Calculated properties

Compound & Symmetry & Method & Remark & Result & expt. \\
\hline
α-Bi₂O₂(SeO₃) & - & B3LYP & - & cell parameter a 11.881 angstrom; length of lattice vector b 16.813 angstrom; cell length c 5.567 angstrom & a = 11.425, b = 16.244, c = 5.487 Å (293 K, diffraction, on the paper's own axes) \\
spinel ZnCr₂Se₄ & - & r2SCAN meta-GGA & - & cell parameter a 10.532 angstrom & a = 10.443 Å (cubic) \\
AgI & F4̄3m & r2SCAN meta-GGA & - & cell parameter a 6.576 angstrom & a = 6.48 Å (zinc blende (γ)) \\
C40 TaSi₂ & P6₄22 & vdW-DF-cx & - & cell parameter a 4.777 angstrom; cell length c 6.575 angstrom & a = 4.77, c = 6.55 Å (C40) \\
Pb₄(BO₃)₂(SO₄) & P2₁/c & DFT (PBEsol) & - & cell parameter a 6.924 angstrom; length of lattice vector b 15.937 angstrom; cell length c 9.537 angstrom; β 109.52 degrees & - \\
Sb₂O₅ & C2/c & r2SCAN meta-GGA & - & cell parameter a 12.697 angstrom; length of lattice vector b 4.807 angstrom; cell length c 5.447 angstrom; β 103.74 degrees & a = 12.65, b = 4.78, c = 5.42 Å (powder, X-ray diffraction, on the paper's own axes) \\
K₂Te & Fm3̄m & DFT (PBEsol) & - & cell parameter a 8.092 angstrom & a = 8.168 Å (antifluorite) \\
Cs₂CuCl₄ & Pnma & revPBE+D3 & - & cell parameter a 9.944 angstrom; length of lattice vector b 7.693 angstrom; cell length c 12.450 angstrom & a = 9.65, b = 7.48, c = 12.35 Å (orthorhombic, 0.3 K, Pnma setting, quoted from earlier diffraction work, on the paper's own axes) \\
calcite-type MnCO₃ & - & DFT-LDA & - & cell parameter a 4.683 angstrom; cell length c 14.969 angstrom & a = 4.78, c = 15.67 Å (rhodochrosite) \\
TmIn₃ & Pm3̄m & SCAN & - & cell parameter a 4.549 angstrom & a = 4.549 Å (diffraction) \\
Cs₂HgSe₂ & Pbam & vdW-DF3-opt2 & - & cell parameter a 8.221 angstrom; length of lattice vector b 10.230 angstrom; cell length c 4.734 angstrom & a = 8.185, b = 10.33, c = 4.711 Å (single crystal, 100 K, single-crystal X-ray diffraction, on the paper's own axes) \\
K₂Au₂SnS₄ & P1̄ & r2SCAN+D3 & - & cell parameter a 7.246 angstrom; length of lattice vector b 8.144 angstrom; cell length c 9.056 angstrom; angle between the b and c axes 72.41 degrees; β 82.67 degrees; interaxial angle gamma 69.00 degrees & - \\
Na₂B₈O₁₃ & P2₁/c & revPBE & it relaxed far from the starting structure & cell parameter a 8.823 angstrom; length of lattice vector b 18.324 angstrom; cell length c 6.755 angstrom; β 93.11 degrees & - \\
YGa2 & P6/mmm & MS2 & - & cell parameter a 4.177 angstrom; cell length c 4.074 angstrom & a = 4.211, c = 4.112 Å (diffraction) \\
thortveitite-type Mn2P2O7 & C2/m & HSEsol & - & cell parameter a 6.575 angstrom; length of lattice vector b 8.511 angstrom; cell length c 4.529 angstrom; β 102.64 degrees & a = 6.62, b = 8.578, c = 4.538 Å (powder, 296 K, X-ray diffraction, on the paper's own axes) \\
Cs2AgF4 & Cmce & BLYP & - & cell parameter a 14.622 angstrom; length of lattice vector b 6.752 angstrom; cell length c 6.752 angstrom & - \\